Crystal; Symmetry; Case; Theory; Remark; Result; observed
chalcopyrite AgGaSe2; -; -; DFT-PBEsol; -; "calculated largest gap near EF 0.233 eV; calculated occupied-unoccupied gap 0.233 eV"; band gap 1.76 eV (single crystal, 295 K, optical absorption edge)
3R delafossite YCuO2; -; titanium incorporated on the yttrium sublattice (TiY), substitution level 1/7; DFT-HSE06; doubtful; calculated largest gap near EF 2.376 eV; undoped YCuO2 (phase not stated): optical gap 3.5 eV
RuSi4P4; P1; antimony incorporated on the phosphorus sublattice (SbP) (site 2 of 4), substitution level 1/16; DFT-HSE06; doubtful: the cell isn't fully relaxed; "calculated largest gap near EF 2.129 eV; calculated occupied-unoccupied gap 2.129 eV"; undoped RuSi4P4 (P1): band gap 1.9 eV (powder, diffuse reflectance)
Mo4SSe4Te3; Cm; -; BEEF-vdW; -; "calculated largest gap near EF 0.503 eV; calculated occupied-unoccupied gap 0.503 eV"; -
Cu3NbS2Te2; Cmm2; neutral niobium self-interstitial (Nb_i), 32-atom supercell; DFT-HSE06; doubtful; calculated largest gap near EF 0.724 eV; -
cubic CaSiO3 perovskite; Pm-3m; Rh substituting for Si, 1 in 8; DD-RSH-CAM; doubtful; calculated largest gap near EF 3.389 eV; -
NaAlSe2; I-42d; Cl substituting for Se, 1 in 16; M11; doubtful; calculated largest gap near EF 4.019 eV; -
Mg2CdZnS4; I-42m; copper incorporated on the cadmium sublattice (CuCd), substitution level 1/4; r2SCANh; -; "calculated largest gap near EF 2.278 eV; calculated occupied-unoccupied gap 1.083 eV; net magnetic moment of the simulation cell (spin only) 1 Bohr magnetons; maximum site-projected spin moment 0.529 Bohr magnetons"; -
Mg2SnGeN4; Pmn2_1; copper incorporated on the magnesium sublattice (CuMg), substitution level 1/8; DFT-PBEsol; -; "calculated largest gap near EF 0.548 eV; calculated occupied-unoccupied gap 0.068 eV"; -
CuPN2; I-42d; -; HISS; -; "calculated largest gap near EF 4.092 eV; calculated occupied-unoccupied gap 4.092 eV"; -
Ba2H2O2ClI; P3m1; -; DD-PBE0; -; "calculated largest gap near EF 5.866 eV; calculated occupied-unoccupied gap 5.866 eV"; -
HfSn2GeO8; P-4m2; -; evGW0@r2SCAN; -; "calculated largest gap near EF 3.916 eV; calculated occupied-unoccupied gap 3.916 eV"; -
alpha-PbO2; Pbcn; Be substituting for Pb, 1 in 8; DFT-HSE06; doubtful: a hybrid seldom loses a moment, so this one has probably kept a false state from its start; "calculated largest gap near EF 0.882 eV; calculated occupied-unoccupied gap 0.882 eV; net magnetic moment of the simulation cell (spin only) 0.000 Bohr magnetons; maximum site-projected spin moment 0.655 Bohr magnetons"; undoped PbO2 (β, P42/mnm): optical gap 1.7 eV
cubic ZrV2O7; Pa-3; bismuth incorporated on the zirconium sublattice (Bi_Zr), substitution level 1/4; TASK; -; "calculated largest gap near EF 1.877 eV; calculated occupied-unoccupied gap 0.179 eV"; undoped ZrV2O7 (Pa-3): optical gap 2.05 eV (ceramic, 298 K, UV-vis absorption)
Ga3Al3PAs5; P1; -; DFT-PBEsol; -; "calculated largest gap near EF 1.094 eV; calculated occupied-unoccupied gap 1.094 eV"; -
Ga3Al5P4As4; R3m; neutral antisite arsenic on the gallium sublattice (AsGa) (next to 1 As and 3 P), 48-atom supercell; DFT-HSE06; -; "calculated largest gap near EF 0.739 eV; calculated occupied-unoccupied gap 0.739 eV"; -
fergusonite YNbO4; -; antimony incorporated on the yttrium sublattice (SbY), substitution level 1/4; TM; -; "calculated largest gap near EF 2.344 eV; calculated occupied-unoccupied gap 2.344 eV"; undoped YNbO4 (C2/c): band gap 4.1 eV (powder, absorption edge and luminescence excitation)
YSeF; P-6m2; lanthanum incorporated on the yttrium sublattice (LaY), substitution level 1/8; HISS; -; "calculated largest gap near EF 2.704 eV; calculated occupied-unoccupied gap 2.704 eV"; -
BeCu2Cl4; I-42m; neutral beryllium vacancy (VBe), 35-atom supercell; PBE0; -; "calculated largest gap near EF 3.543 eV; calculated occupied-unoccupied gap 0.906 eV; net magnetic moment of the simulation cell (spin only) 2 Bohr magnetons; maximum site-projected spin moment 0.193 Bohr magnetons"; -
Cd3SeTe2; Cm; neutral selenium vacancy (VSe) (site 2 of 2), 36-atom supercell; rev-vdW-DF2; -; "calculated largest gap near EF 0.917 eV; calculated occupied-unoccupied gap 0.917 eV"; -
HfFeIrGa; F-43m; cobalt incorporated on the iridium sublattice (CoIr), substitution level 1/8; r2SCANh+SOC; -; "calculated largest gap near EF 0.644 eV; calculated occupied-unoccupied gap 0.644 eV"; -
Cd2Hg2SeTe3; Amm2; neutral antisite selenium on the mercury sublattice (SeHg), 32-atom supercell; B3LYP; -; "calculated largest gap near EF 1.113 eV; calculated occupied-unoccupied gap 1.113 eV"; -
MgCdZn2O4; I-4; neutral antisite zinc on the cadmium sublattice (ZnCd), 32-atom supercell; optB86b-vdW; -; "calculated largest gap near EF 0.989 eV; calculated occupied-unoccupied gap 0.989 eV"; -
KB3H8; P21/m; C substituting for B (4-fold site), 1 in 12; rMS-RPBEl; doubtful; calculated largest gap near EF 3.257 eV; -